Simulation summary

[evGW0@r2SCAN] MgGa2SiN4 (I-42m, No. 121): calculated Eg = 4.78 eV
[HISS] ZnAlGaSe2STe (P1, No. 1): calculated min. direct gap = 3.137 eV, hole effective mass mh* harmonically averaged over directions = 0.398 m_e, VRH shear modulus G = 27.26 GPa, Young's modulus (Voigt–Reuss–Hill average) = 68.01 GPa, Voigt-Reuss-Hill Poisson ratio ν_VRH = 0.247, longitudinal sound velocity vl (polycrystalline) = 4.215 km/s
[DFT (r2SCAN)] CoAgSn4 (P4/mmm): density = 7.952 g/cc, mean nearest-neighbor separation = 2.733 angstrom, lattice constant a = 4.465 angstrom, unit cell dimension c = 6.721 angstrom, average distance from the Ag site to its 8 nearest neighbors = 2.894 angstrom
[DFT-PBEsol] K2ThSnS4 (P2/m): hole effective mass mh* harmonically averaged over directions = 0.558 m_e, VRH shear modulus G = 23.07 GPa, Young's modulus (Voigt–Reuss–Hill average) = 58.14 GPa, Voigt-Reuss-Hill Poisson ratio ν_VRH = 0.260, longitudinal sound velocity vl (polycrystalline) = 4.095 km/s
[rSCAN] Ti2Ga (I4/mmm, No. 139): DOS within ~0.2 eV of EF = 0.558 states/eV per atom, mean Fermi speed = 3.512 10⁵ m/s
[rSCAN] GaAl2P2As (I-4m2, No. 119): E_form = -0.64 eV atom⁻¹
[DD-RSH-CAM] CuPS3 (P42/mnm, No. 136), external pressure of 8 GPa: calculated Eg = 2.18 eV [experimental value: CuPS3 (P42/mnm) at ambient pressure: band gap 2.2 eV (298 K, UV-vis diffuse reflectance)]
[DFT (r2SCAN)] Cd3Mg2SeTe4 (I-4m2), at 1 GPa: lowest optical phonon frequency at Γ (imaginary shown as negative) = 29.82 cm^-1, average high-frequency dielectric constant = 6.266, long-wavelength refractive index n∞ averaged over polarisation directions = 2.503
[DFT-PBEsol] MgCdZn2Te2Se2 (C2): E_form = -0.62 eV atom⁻¹
[LC-ωPBE] TiSi3C4 (Amm2, No. 38): calculated Eg = 7.40 eV
[mBEEF] MgIn2Te4 (I4/m): hole effective mass mh* harmonically averaged over directions = 0.707 m_e
[HSE12] MnNi3Ga2 (P-3m1): DOS within ~0.2 eV of EF = 0.110 states/eV per atom, spin polarisation near the Fermi level = 43.46 %, maximum spin magnetic moment on a single atom = 4.226 Bohr magnetons